compound; symmetry; case; functional; remark; result; observed
Ca₂PBr; R3̄m, no. 166; cell parameters taken from Ca₂PI; PET-OMAD-S (machine-learned potential); -; "Voigt–Reuss–Hill shear modulus 14.02 GPa; E_VRH 35.47 GPa; elastic stiffness constant C11 60.49 GPa; elastic stiffness constant C12 15.87 GPa; elastic stiffness constant C13 8.79 GPa; elastic stiffness constant C33 42.83 GPa"; -
GaIn₂Cu₃Te₆; Cm, no. 8; -; DFT (LDA); doubtful: it includes the strain energy of another functional's geometry; formation energy from the elements -0.17 eV per atom; -
Cu3Au-type Ir₃V; -; uniaxial [001] strain of +3%, laterally clamped; DFT-r2SCAN; -; "electronic DOS in a window of about ±0.2 eV centered on the Fermi energy 0.513 states/eV per atom; Fermi velocity averaged over the Fermi surface 4.996 10⁵ m/s; energy relative to the unstrained structure 20.62 meV per atom; σ (uniaxial, tension positive) 15.58 GPa"; -
NiHfP; P6₃/mmc, no. 194; -; DFT-r2SCAN; -; "phonon-limited basal-plane resistivity at room temperature 31.14 uOhm cm; phonon-limited resistivity along the c axis at room temperature 28.15 uOhm cm; electron-phonon interaction constant lambda 0.489; average distance an electron travels between collisions at room temperature 5.002 nm"; -
LiMoTa₂; P4/mmm, no. 123; -; DFT-HSE06; -; "electronic DOS in a window of about ±0.2 eV centered on the Fermi energy 0.625 states/eV per atom; Fermi velocity averaged over the Fermi surface 4.717 10⁵ m/s"; -
In₇Pd₅; I4mm, no. 107; -; DFT-HSE06; -; theoretical bandgap energy 0.00 eV; -
SnV₄N₂O; P6̄m2, no. 187; -; DFT-PBEsol; -; compression modulus 204 GPa; -
Ni₂SrSi; Pmmn, no. 59; -; DFT-PBEsol; -; lowest q = 0 optical phonon frequency ν_opt (minus sign if imaginary) 71.47 cm-1; -
ZnAgSr₂; P4/mmm, no. 123; -; DFT-PBEsol; -; "lowest q = 0 optical phonon frequency ν_opt (minus sign if imaginary) 64.15 cm-1; phonon-limited basal-plane resistivity at room temperature 23.91 uOhm cm; phonon-limited resistivity along the c axis at room temperature 22.84 uOhm cm; electron-phonon interaction constant lambda 0.494; average distance an electron travels between collisions at room temperature 5.607 nm"; -
MnAlSi; I4mm; -; WC; -; formation energy from the elements -0.45 eV per atom; -
NiFeIr₂; I4̄m2, no. 119; -; DFT-r2SCAN; -; lowest q = 0 optical phonon frequency ν_opt (minus sign if imaginary) 125.7 cm-1; -
Cu₄Zn₅; I4/mmm, no. 139; under an applied pressure of 16 GPa; SevenNet-l3i5 (machine-learned potential); without LO-TO splitting; highest optical phonon frequency at Γ 240 cm-1; -
3C-AlN; -; uniaxial strain ε = -2% along [110]; evGW0@r²SCAN; -; theoretical minimum direct band gap 6.400 eV; AlN (F-43m): smallest direct gap 5.93 eV (film, spectroscopic ellipsometry)
GeMoO4; I41md; -; BLYP; -; "electronic DOS in a window of about ±0.4 eV centered on the Fermi energy 0.337 states/eV per atom; degree of spin polarisation around EF 3.87 %; maximum local spin moment 1.293 Bohr magnetons"; -
NiVNaAs₂; I4̄m2, no. 119; -; MACE-MPA-0 (machine-learned potential); without LO-TO splitting; highest optical phonon frequency at Γ 227 cm-1; -
NbTa₂Ge₂; P4/mbm, no. 127; -; DFT-r2SCAN; -; compression modulus 198 GPa; -
HgPbS₂; P3m1, no. 156; -; rev-vdW-DF2; -; mean atomic volume 31.3 Å^3/atom; -
Mn₂CaP₂; P2₁/m, no. 11; -; DFT-PBEsol; doubtful; magnetic moment 0.13 Bohr magnetons per atom; -
Ru₂WNbTa₂; Cmmm, no. 65; under an applied pressure of 10 GPa; r²SCAN+SOC; -; mean atomic volume 15.5 Å^3/atom; -
CuIrHf; Cmcm, no. 63; (010) plane strained biaxially by -0.8%; DFT-PBEsol; without LO-TO splitting; highest optical phonon frequency at Γ 250 cm-1; -
MgRuPdIn; F-43m; -0.8% biaxial strain in the (111) plane; DFT-r2SCAN; -; "lattice parameter a 6.323 Å; volumetric mass density 9.110 g/cm3; nearest-neighbor distance averaged over all atoms 2.729 Å; distance from indium to the closest atom in its first coordination shell 2.731 Å; longest In bond length in the first coordination shell 2.758 Å; lattice strain Δd/d0 of the (111) planes 0.516 %"; -
zinc-blende CdSe; F4̄3m, no. 216; uniaxial strain ε = -1% along [110]; DFT-HSE06; -; theoretical bandgap energy 1.48 eV; unstrained CdSe (zincblende, F-43m): band gap 1.7 eV (300 K)
Sb2AsS2; C2/m; -; HSE06+D3(BJ); -; theoretical bandgap energy 0.35 eV; -
Bi₃SbSe₂Te₄; R3m, no. 160; uniaxial strain ε = -1.5% along [11̄00]; PET-OMat-S+D3(BJ) (machine-learned potential); -; lowest q = 0 optical phonon frequency ν_opt (minus sign if imaginary) 19.14 cm-1; -
SnK₂H₆; Fm3̄m, no. 225; -; DFT-PBEsol; -; "elastic stiffness constant C44 9.96 GPa; νH 0.272; aggregate compressional wave velocity VP 3.297 km/s; shear sound speed (polycrystalline) 1.845 km/s; Debye temperature derived from elastic moduli 250.4 K"; -
CuCo₃NiTa; R3m, no. 160; -; MACE-MPA-0 (machine-learned potential); -; "Voigt–Reuss–Hill shear modulus 80.30 GPa; E_VRH 216.2 GPa; highest zone-center phonon frequency of the computed cell 377.7 cm-1; mixing enthalpy with respect to F4̄3m TaNiCu₄ and F4̄3m TaNiCo₄ 47.84 meV per atom; νH 0.346; aggregate compressional wave velocity VP 5.597 km/s"; -
ordered Al₁.₅Ga₀.₅SbBi; Fmm2, no. 42; uniaxial [010] strain of -3%, laterally clamped; DFT-r2SCAN; -; theoretical bandgap energy 0.49 eV; -
OsCsF₆; R3̄m, no. 166; -; DFT-PBEsol; without LO-TO splitting; highest optical phonon frequency at Γ 664 cm-1; -
ordered ZnTe₀.₂₅Se₀.₇₅; Pm3̄m, no. 221; -; DFT-r2SCAN; -; formation energy from the elements -0.41 eV per atom; -
NbMnGa; I4mm; -; DFT-r2SCAN; doubtful: it relaxed to a cell whose proportions differ from the given one's by over 8%; lowest q = 0 optical phonon frequency ν_opt (minus sign if imaginary) 182.8 cm-1; -
SnCdAs₂; P4̄m2, no. 115; (001) plane strained biaxially by +1.2%; DFT-r2SCAN; -; "lattice parameter a 4.330 Å; c 6.115 Å; volumetric mass density 5.518 g/cm3; nearest-neighbor distance averaged over all atoms 2.646 Å; distance from tin to the closest atom in its first coordination shell 2.658 Å; longest Sn bond length in the first coordination shell 2.658 Å"; unstrained SnCdAs2 (chalcopyrite, I-42d): density 5.716 g/cm³ (298 K, X-ray)
Sc7InN8; I4/mmm; -; DFT (LDA); doubtful: the gap is so narrow that the bands may be crossed or inverted; theoretical minimum direct band gap 0.110 eV; -